Calculated properties

| Compound | Symmetry | System | Method | Calculated band gap [eV] | experiment |
|---|---|---|---|---|---|
| Ag1 Cr3 Se8 | No. 12 | nonmagnetic calculation | r²SCAN+rVV10 | 0.00 | - |
| Se5 Te1 Zr3 | No. 146 | - | vdW-DF-cx | 0.20 | - |
| Au1 V8 | No. 139 | - | DFT-r2SCAN | 0.00 | - |
| Cl1 I1 Pb1 | No. 129 | - | DFT-HSE06 | 3.48 | - |
| La1 P1 Se1 Sr1 | No. 160 | - | DD-RSH-CAM | 1.76 | - |
| NiCr2SnO6 | R3 | -1.5% biaxial strain in the (11-20) plane | DFT-PBEsol | 0.98 | - |
| antiperovskite Lu3AlC | - | - | LAK | 0.00 | - |
| Al1 Fe1 Hf1 Rh1 | No. 216 | - | LDA (VWN) | 0.00 | - |
| Au7 Co1 | No. 225 | at the lattice parameters of Ir7Co | DFT-r2SCAN | 0.00 | - |
| InAl7As7P | Cm | -3% biaxial strain in the (100) plane | DFT-HSE06 | 1.67 | - |
| TaMo2B2 | P4/mbm | +2.4% biaxial strain in the (001) plane | HISS | 0.00 | - |
| Ba1 Br1 F1 | No. 129 | at the lattice parameters of BaFCl | WC | 4.46 | unstrained Ba1 Br1 F1 (P4/nmm): optical gap 7.6 eV (excitation spectrum threshold) |
| C2 Ga1 W3 | No. 194 | at 8 gigapascals | DFT-HSE06 | 0.00 | - |
| H6 Mg2 Ru1 | No. 225 | -1% uniaxial deformation along [111] | rSCAN | 3.49 | - |
| Pb1 S1 Se1 Sn1 | No. 10 | - | DFT-PBEsol | 0.00 | - |
| As2 Bi1 Ca4 Mg2 Sb1 | No. 8 | - | LAK | 1.21 | - |
| C20H18 | C2 | - | HSE06+D3 | 3.93 | - |
| As3 N1 Ru2 | No. 6 | - | DFT-PBEsol | 0.00 | - |
| Hf1 Mn4 Ti6 Zr1 | No. 139 | at 15 gigapascals | r²SCAN+rVV10+SOC | 0.00 | - |
| C7H8N4Te | No. 4 | (010) plane strained biaxially by -3% | HISS | 2.59 | - |
| Zr4Ta2SiC4 | C2/m | - | DFT-PBEsol | 0.00 | - |
| Al4 Cu1 Ni1 | No. 12 | - | WC | 0.00 | - |
| rutile SnO2 | No. 136 | under +1.5% shear between [110] and [001] | GW (G0W0 from PBEsol) | 2.68 | unstrained SnO2 (rutile, P42/mnm): band gap 3.7 eV (0 K) |
| La2Cu4GeSb3 | P-4m2 | - | revTPSS | 0.00 | - |